DFT results

tetragonal CoNiSn4 (P4/mmm, No. 123) by DFT (PBEsol) => volume 19 Å³/atom
orthorhombic manganese(II) oxide (MnO) (Cmc2_1, No. 36), ε_biax = -2% in the (001) plane by r2SCAN meta-GGA => volume 13 Å³/atom; vs measured: unstrained MnO (Fm-3m): volume 10.98 Å³/atom (diffraction)
trigonal Cr2S3Se (P3m1, No. 156), pressurized to 2 GPa by PET-MAD-S 1.6+D3(BJ) (machine-learned potential) => volume 16 Å³/atom
tetragonal ZrNb2W3 (P4/mmm, No. 123) by r2SCAN meta-GGA => volume 17 Å³/atom
chalcopyrite copper indium sulfide (I-42d, No. 122), ε_biax = +1% in the (001) plane by HSE06 hybrid DFT => volume 22 Å³/atom; vs measured: unstrained CuInS2 (I-42d): volume 21.22 Å³/atom (diffraction)
orthorhombic Zn3Y6Al2In (Immm, No. 71) by DFT (PBEsol) => volume 23 Å³/atom
cubic NiPtAl2 (Fm-3m, No. 225) by HSE06 hybrid DFT => volume 13 Å³/atom
CdPSe3 (R-3) by rVV10 => volume 25 Å³/atom
ZrPtGa (P63/mmc) by BEEF-vdW => volume 18 Å³/atom
tetragonal BeLi2Br4 (I-42m, No. 121) by r2SCAN+SOC => volume 26 Å³/atom
tetragonal CoNiCu4 (P4/mmm, No. 123) by r2SCAN meta-GGA => volume 11 Å³/atom
rhombohedral CdHgZn2S4 (R3m, No. 160), under uniaxial strain of -4.5% in the [11-20] direction by DFT-LDA => volume 21 Å³/atom
trigonal InAl2P3 (P3m1, No. 156) by DFT (PBEsol) => volume 22 Å³/atom
rhombohedral Mg3CdTeS3 (R3m, No. 160), under uniaxial strain of +0.5% in the [11-20] direction by PET-OMat-S (machine-learned potential) => volume 26 Å³/atom
TaMo3Ni2 (Fmm2) by DFT (PBEsol) => volume 14 Å³/atom
tetragonal TaNbNi4Al6 (I4/mmm, No. 139) by HSE06 hybrid DFT => volume 13 Å³/atom